compound  space group  system  experiment  theory  result
NbGaO₄  C2/m, #12  biaxial ε_∥ = +1.5%, (001) plane  -  PBEsol  calculated minimum direct band gap 3.760 eV
BiLuO₄  P2₁/c, #14  -  -  AK13  calculated minimum direct band gap 1.538 eV
Sc2VPO8  I-4m2  at 3 GPa  ScV0.5P0.5O4 (alloy, I41/amd) at ambient pressure: band gap = 3.46 eV (295 K, diffuse reflectance)  DD-r²SCANH  calculated minimum direct band gap 5.370 eV
Ga₂CaSe₂Te₂  Cccm, #66  -  -  HISS  calculated minimum direct band gap 2.217 eV; orientationally averaged effective hole mass (harmonic average) 0.513 mₑ
Na₂SeO₄  Cmcm, #63  -  -  HSE06@PBE  calculated minimum direct band gap 5.655 eV
AgYSe₂  C2/m, #12  biaxial ε_∥ = -1.5%, (100) plane  -  TPSSh  calculated minimum direct band gap 2.285 eV
Mg2HgZn2S5  I-4m2  on the lattice of Mg2HgZn2Se5  -  r²SCAN-L  calculated minimum direct band gap 1.294 eV
MgCd2Hg2Te5  I-4m2  -  -  HSE06  calculated minimum direct band gap 1.007 eV
W2S2SeTe  P3m1  -3% biaxial strain in the (0001) plane, other dimensions held  -  rev-vdW-DF2  calculated minimum direct band gap 1.233 eV
WMoBa₆O₁₂  R3̄, #148  biaxial ε_∥ = -1%, (101̄0) plane  -  HSE06  calculated minimum direct band gap 4.036 eV; total energy per atom referenced to zero strain 1.606 meV per atom; mean in-plane stress σ_∥ (positive = tensile) -1.260 GPa
CsBe4As3  P4/mmm  -  -  r2SCAN  calculated minimum direct band gap 1.133 eV
GaIn₃P₂As₂  Amm2, #38  -  -  r2SCAN  calculated minimum direct band gap 0.440 eV